When ZrSiO₄ [P4/nbm] is calculated with DFT-PBEsol (remark: doubtful), the hole mass (harmonic mean over directions) is 1.880 m_e.
We ran DFT (LDA) on NaCaAsO₄ [Pnma] (remark: doubtful: it includes the strain energy of another functional's geometry) and found that its energy of formation is -2.39 eV/atom.
When In2B4Sb3P3 [Amm2] is calculated with PET-OMat-S (machine-learned potential) (remark: doubtful: it includes the strain energy of another functional's geometry), the energy of formation is 0.30 eV/atom.
We ran WC on Fe₂CoPt [Cmcm] and found that its density of states within about 0.2 eV of the Fermi level is 0.817 states/eV per atom, its spin polarisation near the Fermi level is -49.14 % and its largest spin moment on one atom is 2.682 μB.
When MgZnO2 [P3m1] is calculated with DFT-PBE, the energy of formation is -2.02 eV/atom.
We ran DFT-PBEsol on AlTiNbO₆ [P4₂nm] and found that its theoretical smallest direct gap is 1.875 eV.
When YSc₂N₃ [P3̄m1] is calculated with PET-MAD-S 1.6 (machine-learned potential), the elastic constant C44 is 146.3 GPa, the Poisson's ratio (Hill average) is 0.171, the longitudinal speed of sound in a polycrystal is 8.579 km/s, the transverse speed of sound in a polycrystal is 5.402 km/s and the elastic Debye temperature is 765.0 K.
When wurtzite AlN (pressurized to 12 GPa) is calculated with r2SCAN+D4, the static permittivity is 7.7. Experiment gives AlN (wurtzite, P63mc) at ambient pressure a static permittivity of 8.5 (approximate).
We ran DFT-r2SCAN on SnGe₂N₄ [P2₁/m] (-1.5% biaxial strain parallel to (100)) and found that its volume is 13.5 Å³/atom.
We ran r2SCAN+rVV10 on Li₃Fe₃TeO₈ [R3̄m] (remark: doubtful) and found that its density of states within about 0.4 eV of the Fermi level is 0.234 states/eV per atom and its spin polarisation near the Fermi level is -99.98 %.
When CdHgZn₂S₄ [Cm] (-2% biaxial strain parallel to (100)) is calculated with DFT-PBEsol, the mean electron mass is 0.11 m_e.
When TaMoSe₃Te [P3m1] is calculated with LDA (VWN), the density of states within about 0.2 eV of the Fermi level is 0.594 states/eV per atom.
We ran DFT-PBE on A15 V₃Sn [Pm3̄n] and found that its lattice constant a is 4.963 Å, its density is 7.376 g/cm³, its mean distance to the nearest neighbour is 2.555 Å, its shortest distance from V to its first shell of neighbours is 2.482 Å and its longest distance from V to its first shell of neighbours is 3.039 Å. Experimentally, it has a = 4.98 Å (diffraction).
We ran PET-MAD-S 1.6 (machine-learned potential) on NbSi₄C₅ [R3m] and found that its elastic constant C44 is 87.25 GPa, its Poisson's ratio (Hill average) is 0.236, its longitudinal speed of sound in a polycrystal is 9.781 km/s, its transverse speed of sound in a polycrystal is 5.747 km/s and its elastic Debye temperature is 850.2 K.
When IrPdNi₆Si₈ [Pm] is calculated with DFT-PBE (remark: doubtful: it includes the strain energy of another functional's geometry), the energy of formation is -0.50 eV/atom.
We ran DFT-PBEsol on PdNi6 [Immm] and found that its density of states within about 0.2 eV of the Fermi level is 1.644 states/eV per atom, its spin polarisation near the Fermi level is -79.62 % and its largest spin moment on one atom is 0.667 μB.
When LaYAl₂O₆ [R32] ((0001) biaxial strain, ε_∥ = +1%, ε_⊥ = 0) is calculated with DFT-PBE, the energy relative to the unstrained cell is 2.896 meV/atom and the mean in-plane stress, positive in tension is 4.614 GPa.
When Fe₃GaO₆ [R3] ((0001) biaxial strain, ε_∥ = +1%, ε_⊥ = 0) is calculated with DFT (LDA), the net moment is 0.50 μB/atom.
When RuNi₃Ge₃Si [Pm] is calculated with SevenNet-0 (machine-learned potential) (remark: doubtful: it relaxed to a cell whose proportions differ from the given one's by over 8%), the lowest optical phonon at the zone centre (negative if imaginary) is 83.81 cm⁻¹.
We ran optB88-vdW on Mn₂Ni₂N [Cmmm] (pressurized to 3 GPa) and found that its net moment is 1.21 μB/atom.
We ran DFT-PBEsol on ScZnInO₄ [R3m] (uniaxial strain ε = -2.4% along [112̄0]) (remark: without LO-TO splitting) and found that its top optical phonon is 645 cm-1.
We ran DFT-PBEsol on ScInN₂ [R3̄m] and found that its bulk modulus is 196 GPa.
When Fe₂CrO₄ [Imma] is calculated with vdW-DF-cx, the volume is 10.2 Å³/atom.
We ran SCAN on hexagonal Mg₂Ni [P6₂22] (+0.75% biaxial strain parallel to (101̄0)) and found that its density of states within about 0.4 eV of the Fermi level is 0.477 states/eV per atom.